PBE gives Rb2Zn3(SeO3)4 (P21/c) a formation energy from the elements of -1.23 eV per atom.
PET-MAD (a learned potential that was trained on r2SCAN), at its own relaxed structure and not DFT's gives OsAl$_2$ intermetallic (I4/mmm, no. 139) a formation energy from the elements of -0.60 eV per atom.
RPBE gives rhombohedral praseodymium aluminate a formation energy from the elements of -2.99 eV per atom.
optB86b-vdW predicts that PrPt intermetallic (Pnma, no. 62) has a formation energy from the elements of -1.13 eV per atom. Experimentally, PrPt (Cmcm) has a formation enthalpy of -206.9 kJ/mol (298 K, high temperature calorimetry).
HSEsol predicts that uranium diarsenide (P4/nmm, no. 129) has a formation energy from the elements of -1.02 eV per atom. Measurements on UAs2 (P4/nmm) find a formation enthalpy of -251 kJ/mol, or -0.8671 eV/atom (298 K).
optB86b-vdW predicts that In$_2$Li$_2$S$_6$Si (Cc, no. 9) has a formation energy from the elements of -0.92 eV per atom.
BEEF-vdW, with its ensemble's spread predicts that the molybdenum germanide Mo$_5$Ge$_3$ (P6$_3$/mcm, no. 193) has a formation energy from the elements of 0.01 eV per atom.
r2SCAN predicts that D03-ordered triiron aluminide has a formation energy from the elements of -0.14 eV per atom. Experimentally, Fe3Al (Fm-3m) has a formation enthalpy of -78 kJ/mol (assessed experimental data).
LDA predicts that Sc$_5$Pb$_3$ intermetallic (P6$_3$/mcm, no. 193) has a formation energy from the elements of -0.58 eV per atom. When Sc5Pb3 (P63/mcm) is measured, the formation enthalpy is -490 kJ/mol (give or take 0.03, by direct synthesis calorimetry).
PBE0 gives strontium peroxide (I4/mmm, no. 139) a formation energy from the elements of -1.92 eV per atom. As measured, it has a formation enthalpy of -151.71 kcal/mol, or -2.1929 eV/atom.
RPBE predicts that nickel sulfate (Cmcm, no. 63) has a formation energy from the elements of -0.94 eV per atom. In the lab, NiSO4 (Cmcm) shows a formation enthalpy of -873.2 kJ/mol, or -1.508 eV/atom (orthorhombic, 298 K).
r2SCAN+D4 predicts that potassium sulfide (Fm$\bar{3}$m, no. 225) has a formation energy from the elements of -1.25 eV per atom. Measurements on K2S (Fm-3m) find a formation enthalpy of -91 kcal/mol (298 K).